Computed values

PBE+U predicts that orthorhombic EuZnCl$_4$ [Pnna] has a magnetic moment of 1.2 Bohr magnetons per atom.
DFT (PBE) predicts that Pb3Cd3STe5 [Pmmm] has a DOS within ~0.4 eV of E$_F$ of 0.185 states/eV per atom.
PET-OMat-S (machine-learned potential) gives tetragonal PbTiO$_3$ (+3% equibiaxial strain in (001)) (remark: doubtful: it relaxed to a cell whose proportions differ from the given one's by over 8%) a cell volume per atom of 14 A^3/atom. Experiment gives unstrained PbTiO3 (P4mm) a volume of 12.66 Å³/atom (90 K, diffraction).
SevenNet-0 (machine-learned potential) predicts that orthorhombic perovskite YScO$_3$ has a cell volume per atom of 13 A^3/atom.
PET-OMAD-S (machine-learned potential) predicts that monoclinic AlB$_5$N$_4$Sb$_2$ [Cm] has a ΔE$_f$ of -0.3 eV/atom.
HSE06@PBE gives monoclinic In$_2$GaAlO$_6$ [Cm] (uniaxially strained by +2.25% along [010], zero transverse strain) a calculated smallest valence-to-conduction band gap at the same k-point of 3.586 eV.
vdW-DF predicts that cubic MgAg$_2$ [Fd$\bar{3}$m] has a cell volume per atom of 21 A^3/atom.
GFN1-xTB (tight binding) gives tetragonal GaAlP$_2$ [P$\bar{4}$m2] a bulk modulus B$_0$ of 69 GPa.
r2SCAN meta-GGA gives tetragonal Ge$_3$Si [P$\bar{4}$m2] (-3% equibiaxial strain in (100)) a min. optical phonon freq. at Γ (imag. as negative) of 87.35 cm^-1.
DFT-LDA predicts that rhombohedral NbMoCSi [R3m] (remark: doubtful: it includes the strain energy of another functional's geometry) has a ΔE$_f$ of -0.3 eV/atom.
DFT (PBE) predicts that CsCl [Pm-3m] (-4.5% biaxial strain in the (110) plane, other dimensions held) has a static relative permittivity of 8. As measured, unstrained CsCl (Pm-3m) has a static permittivity of 7.2.
MACE-MPA-0 (machine-learned potential) gives tetragonal Sr$_2$NbSnO$_6$ [P4/m] a second-order elastic constant C$_{44}$ of 67.02 GPa, an isotropic Poisson ratio (VRH) of 0.263, a v$_L$ (polycrystal) of 6.122 km/s, a transverse sound velocity v$_t$ of the polycrystalline aggregate of 3.472 km/s and a Debye temperature (elastic) of 479.6 K.
HSE06 hybrid DFT gives trigonal PbCd$_2$S$_2$Se [P3m1] a calculated E$_{gap}$ of 1.8 eV.
DFT (PBE) gives α-NaVO$_3$ (+2% biaxial strain in (001), no Poisson relaxation) an E$_{strain}$ of 1.554 meV per atom and an average in-plane stress (tensile positive) of 1.096 GPa.
DFT (PBEsol) gives 15R-ZnS (-1.2% [11$\bar{2}$0] uniaxial strain) a cell volume per atom of 19 A^3/atom. Experimentally, unstrained ZnS (15-layer polytype, R3m) has a volume of 19.85 Å³/atom (diffraction).
DFT (PBEsol) predicts that CuPt-ordered Ga$_2$PAs has a ΔE$_f$ of -0.4 eV/atom.
DFT (PBE) gives cubic Hf$_3$Co$_2$Ge [Fd$\bar{3}$m] a maximum atom-resolved spin moment of 0.000 μ_B.
DFT (PBE) gives orthorhombic Ba$_2$ZrTiO$_6$ [Pmm2] (-1.5% equibiaxial strain in (001)) a m$_e$* of 0.73 mₑ.
TPSS gives ReIrCu2P6 [R-3] (at 4 GPa) a DOS within ~0.2 eV of E$_F$ of 0.437 states/eV per atom.
DFT (PBEsol) predicts that rhombohedral HfTiCN [R3m] (with the lattice vectors of HfZrCN) has a calculated E$_{gap}$ of 0.0 eV.
DFT (PBEsol) predicts that tetragonal TaSi$_5$Ge$_6$ [P$\bar{4}$m2] (at a pressure of 6 GPa) has a DOS within ~0.4 eV of E$_F$ of 0.321 states/eV per atom.
DFT-LDA predicts that Ti2P4Se [P-6m2] (remark: doubtful: it includes the strain energy of another functional's geometry) has a ΔE$_f$ of -0.1 eV/atom.
DFT (PBEsol) predicts that monoclinic Ti$_2$NiAl$_5$ [P2] (at a pressure of 4 GPa) has a cell volume per atom of 15 A^3/atom.
DFT-LDA gives a sheet of CuBr (on the lattice of CuI) a calculated smallest valence-to-conduction band gap at the same k-point of 2.002 eV.
DFT-LDA gives monoclinic YScSi$_2$O$_7$ [C2] a calculated smallest valence-to-conduction band gap at the same k-point of 4.957 eV.
HSEsol gives Sn2WSiO8 [R3m] (at 0.5 GPa) a calculated E$_{gap}$ of 3.0 eV.
PBE+D3(BJ) gives alpha-cristobalite SiO2 [P41212] an E − E(Pna21) of -1.83 meV per atom.
r2SCAN meta-GGA gives HfZrSn2S8 [C2/m] (-0.5% uniaxial strain along [010]) a cell volume per atom of 24 A^3/atom.
DFT (PBE) predicts that orthorhombic AuCuO [Cmme] has a cell volume per atom of 16 A^3/atom.
PET-OMat-S+D3(BJ) (machine-learned potential) predicts that ε-VPO$_5$ [Cc] has an E − E(C2/c) of -41.24 meV per atom.
r2SCAN meta-GGA gives rock-salt HfN [Fm-3m] a cell volume per atom of 12 A^3/atom. Experiment gives it a volume of 11.53 Å³/atom (diffraction).
DFT (PBE) gives delta′-NbN a cell volume per atom of 11 A^3/atom. When NbN (P63/mmc) is measured, the volume is 10.55 Å³/atom (diffraction).